Calculated properties

- ZrInSe [P4/nmm]: DFT (r2SCAN) lowest optical phonon at the zone centre (negative if imaginary) 45.51 cm⁻¹
- TiSnPtS6 [R3], +2.4% biaxial strain in the (0001) plane, other dimensions held: rVV10 (remark: doubtful: the cells may differ in a second way, such as a distortion that only some of them made, so their differences needn't come from the stated change) lowest optical phonon at the zone centre (negative if imaginary) 69.58 cm⁻¹
- Mo5W3 [P4/mmm]: DFT (PBEsol) lowest optical phonon at the zone centre (negative if imaginary) 73.01 cm⁻¹
- CaZnP [C2/m], +2% uniaxial strain along [010]: hybrid DFT (HSE06) lowest optical phonon at the zone centre (negative if imaginary) 122.7 cm⁻¹
- CaMg2Sb2 [P-3m1], +1.5% uniaxial strain along [11-20]: DFT (PBEsol) lowest optical phonon at the zone centre (negative if imaginary) 76.87 cm⁻¹, mean lattice thermal conductivity at 300 K 4.901 W/(m K), lattice thermal conductivity across the c axis at 300 K 4.928 W/(m K), lattice thermal conductivity along the c axis at 300 K 4.846 W/(m K), mean lattice thermal conductivity at 300 K with a single isotope of each element 4.958 W/(m K) [observed: unstrained CaMg2Sb2 (P-3m1): thermal conductivity = 4.55 W/(m K) (polycrystal, 295 K, laser flash)]
- AsBe2N3 [Cmc21], at 10 GPa: DFT (r2SCAN) lowest optical phonon at the zone centre (negative if imaginary) 220.7 cm⁻¹, mean electronic relative permittivity 4.852, long-wavelength refractive index (mean over directions) 2.203
- perovskite LaLuO3, +1% strain applied along the [100] axis: DFT (r2SCAN) lowest optical phonon at the zone centre (negative if imaginary) 75.74 cm⁻¹, mean electronic relative permittivity 4.356, long-wavelength refractive index (mean over directions) 2.087
- K6O2S [P-31m], at 1.5 GPa: DFT-LDA lowest optical phonon at the zone centre (negative if imaginary) -39.49 cm⁻¹
- PbAl2Si2O8 [P-3]: DFT (r2SCAN) lowest optical phonon at the zone centre (negative if imaginary) 63.63 cm⁻¹
- hcp Au [P63/mmc], -0.5% strain applied along the [11-20] axis: HSE12s (remark: doubtful: the k-mesh, or the interpolation on it, may be too coarse) lowest optical phonon at the zone centre (negative if imaginary) 47.48 cm⁻¹
- chalcopyrite As2CdGe [I-42d]: DFT-LDA lowest optical phonon at the zone centre (negative if imaginary) 44.33 cm⁻¹
- FHS [P212121]: rVV10 (remark: doubtful: it relaxed to a cell whose proportions differ from the given one's by over 8%) lowest optical phonon at the zone centre (negative if imaginary) 60.54 cm⁻¹
- PtAu2In [I-4m2]: SevenNet-0 (machine-learned potential) lowest optical phonon at the zone centre (negative if imaginary) 50.29 cm⁻¹
- AgScSeTe [R-3m]: DFT (r2SCAN) lowest optical phonon at the zone centre (negative if imaginary) 54.85 cm⁻¹, mean electronic relative permittivity 11.26, long-wavelength refractive index (mean over directions) 3.355
- HfAg [P21/m]: MACE-MPA-0 (machine-learned potential) lowest optical phonon at the zone centre (negative if imaginary) 49.88 cm⁻¹
- Mg2O3Zn [I4/mmm]: DFT (PBEsol) lowest optical phonon at the zone centre (negative if imaginary) 159.7 cm⁻¹, mean lattice thermal conductivity at 300 K 18.50 W/(m K), lattice thermal conductivity across the c axis at 300 K 21.05 W/(m K), mean lattice thermal conductivity at 300 K with a single isotope of each element 19.07 W/(m K)